Within r2SCAN+U+rVV10, Cl2 I4 K2 Mo1 in No. 12 is found to have a hole effective mass along [010] of 0.58 mₑ, a m*_h,∥c of 0.75 mₑ and an effective mass of holes normal to the (100) plane of 6.4 mₑ.

Sr5O(AsO4)3 in P63/m was studied in r2SCAN, where its valence-band hole effective mass within the ab plane equals 4.2 mₑ.

Cl8 H2 Tc1 Tl1 in No. 12 was studied in r2SCAN+rVV10, where its m*_h,∥c equals 0.12 mₑ, its effective mass of holes normal to the (100) plane equals 7.0 mₑ and its hole effective mass along [010] equals 12 mₑ.

Cd1 Cl5 Co1 Tl1 in No. 15 was studied in r2SCAN+U+rVV10, where its hole effective mass m_h* at 7° to the [101] axis equals 1.9 mₑ, its hole effective mass m_h* at 3° to the [10−1] axis equals 2.8 mₑ and its hole effective mass along [010] equals 3.2 mₑ.

Within r2SCAN, Al2 O6 U1 in No. 12 is found to have a hole effective mass along [010] of 0.92 mₑ, a m_h at 2° to [001] of 3.3 mₑ and a hole effective mass m_h* at 2° from the (100) normal of 7.2 mₑ.

Within r2SCAN, B4 Ba5 F2 O10 in No. 15 is found to have a m*_h,∥c of 3.2 mₑ and a hole effective mass along [010] of 8.9 mₑ.

Br5 Mg1 Rb1 Zn1 in No. 15 was studied in r2SCAN+rVV10, where its hole effective mass m_h* at 7° to the [101] axis equals 1.6 mₑ, its hole effective mass along [010] equals 5.2 mₑ and its hole effective mass m_h* at 10° to the [10−1] axis equals 6.9 mₑ.

Within r2SCAN+rVV10, Ba1 Se3 Si1 in No. 12 is found to have a hole effective mass m_h* at 18° to the [10−1] axis of 0.58 mₑ, a hole effective mass m_h* at 21° to the [101] axis of 2.3 mₑ and a hole effective mass along [010] of 2.9 mₑ.

C15H12BrNO2S in No. 2 was studied in r2SCAN+rVV10, where its hole effective mass m_h* at 11° to the [1−10] axis equals 4.0 mₑ, its hole effective mass m_h* at 10° to the [111] axis equals 16 mₑ and its hole effective mass m_h* at 15° to the [11−1] axis equals 24 mₑ.

O12 P3 Sr2 V1 in No. 15 was studied in r2SCAN, where its hole effective mass along [010] equals 3.9 mₑ, its hole effective mass m_h* at 12° from the (100) normal equals 5.9 mₑ and its m_h at 12° to [001] equals 32 mₑ.

Rb2K3TlBr6 in C2/m was studied in r2SCAN+rVV10, where its m_h at 14° to [001] equals 1.9 mₑ, its hole effective mass m_h* at 14° from the (100) normal equals 4.6 mₑ and its hole effective mass along [010] equals 6.9 mₑ.

Ga2 S3 in No. 44 was studied in r2SCAN, where its hole effective mass along [100] equals 0.44 mₑ, its m*_h,∥c equals 3.7 mₑ and its hole effective mass along [010] equals 4.2 mₑ.

Within r2SCAN, B12 Fr3 H12 I1 in No. 166 is found to have a valence-band hole effective mass within the ab plane of 1.3 mₑ and a m*_h,∥c of 1.6 mₑ.

Co4 Cu10 Mn1 S20 Sn5 in No. 82 was studied in r2SCAN, where its valence-band hole effective mass within the ab plane equals 1.5 mₑ.

Within r2SCAN, Ca1 Cu1 Gd1 S1 Se2 in No. 63 is found to have a hole effective mass along [100] of 0.94 mₑ, a m*_h,∥c of 1.1 mₑ and a hole effective mass along [010] of 1.4 mₑ.

Th(C2O4)2·2H2O in No. 15 was studied in r2SCAN+rVV10, where its m_h at 11° to [001] equals 4.1 mₑ, its hole effective mass m_h* at 11° from the (100) normal equals 8.1 mₑ and its hole effective mass along [010] equals 12 mₑ.

Within r2SCAN+rVV10, Te in No. 186 is found to have a valence-band hole effective mass within the ab plane of 0.46 mₑ and a m*_h,∥c of 0.20 mₑ. Measurements on Te (P3121) find a hole mass of 0.22 m_e (along c). Measurements on Te (trigonal, P3121) find a hole mass of 0.114 m_e (in the basal plane).

Within r2SCAN, Lu2 O2 Se1 in No. 164 is found to have a valence-band hole effective mass within the ab plane of 0.50 mₑ and a m*_h,∥c of 5.5 mₑ.

Within r2SCAN+U+rVV10, Cr1 F6 Ge2 in No. 15 is found to have a m_h at 7° to [001] of 19 mₑ.

GdNiO2 in C2/m was studied in r2SCAN+U, where its hole effective mass along [010] equals 1.8 mₑ, its hole effective mass at 3 degrees from the crystallographic a direction equals 4.4 mₑ and its hole effective mass at 3° from the normal to the ab plane equals 18 mₑ.

Within r2SCAN+U, 8H hexagonal BaMnO3 is found to have a valence-band hole effective mass within the ab plane of 3.5 mₑ and a m*_h,∥c of 3.1 mₑ.

Ce4B4I5 in C2/m was studied in r2SCAN+rVV10, where its hole effective mass along [010] equals 0.096 mₑ and its m*_h,∥c equals 4.1 mₑ.

Within r2SCAN+rVV10, Bi1 Hg1 In1 S4 in No. 74 is found to have a hole effective mass along [100] of 1.3 mₑ, a m*_h,∥c of 1.6 mₑ and a hole effective mass along [010] of 1.8 mₑ.

C16H17NO5 in P-1 was studied in r2SCAN+rVV10, where its hole effective mass along [100] equals 4.4 mₑ and its hole mass m_h along the reciprocal axis b* equals 28 mₑ.